DFT results

Formula; Space group; Case; Method; Remark; Cell volume per atom [Å^3/atom]; measured
orthorhombic C3Si2V; Cmc2_1, no. 36; Cmc21-ordered, unlike-pair fraction 56%; SevenNet-l3i5 (machine-learned potential); -; 10.8; -
cubic GeHfLiRh; F-43m, no. 216; -; vdW-DF-C09; -; 14.8; -
NaAu3ZrTe4; Ima2; -; DFT (PBEsol); -; 29.9; -
tetragonal AlCaIn2Mn; P4/mmm, no. 123; -; r2SCAN meta-GGA; "not the ground state; doubtful"; 22.9; -
tetragonal CrZn; P4/nmm, no. 129; -; DFT (PBEsol); -; 12.5; -
orthorhombic NbO8Si3; Cmmm, no. 65; -; MACE-MPA-0 (machine-learned potential); -; 9.2; -
cubic HfPd3; Pm-3m, no. 221; -; BEEF-vdW; -; 16.4; HfPd3 (P63/mmc): volume = 15.57 Å³/atom (diffraction)
cubic Cr7Ge; Pm-3, no. 200; biaxial ε_∥ = +1%, (111) plane; HSE06 hybrid DFT; -; 11.5; -
rock-salt niobium monocarbide; -; -; HISS; -; 10.9; volume = 11.16 Å³/atom (diffraction)
monoclinic ReS6V2; Cm, no. 8; uniaxial [010] strain of +1.5%; r²SCAN+D3(BJ); -; 17.0; -
monoclinic ordered Mg1.5Cd0.5Hf2Co3; Pm, no. 6; -; PET-OMat-S (machine-learned potential); -; 16.4; -
tetragonal GeBr4 (germanium tetrabromide); I-42m, no. 121; P = 6 GPa; r²SCAN+D3(BJ); -; 25.6; GeBr4 (P21/c) at ambient pressure: volume = 34.68 Å³/atom (93 K, diffraction)
tetragonal Cu6NbTe8V; P-4m2, no. 115; -; r2SCAN meta-GGA; -; 26.1; -
tetragonal Cu8Pd; I4/mmm, no. 139; -; DFT (PBEsol); -; 11.7; -
Ca2SnO4; Pbam; +1.5% biaxial strain in the (010) plane; rigid-ion Morse (force field); -; 13.3; unstrained Ca2SnO4 (Pbam): volume = 13.02 Å³/atom (diffraction)
orthorhombic GeH3Cl (chlorogermane); Cmc2_1, no. 36; P = 1 GPa; r²SCAN+D3(BJ); -; 14.3; -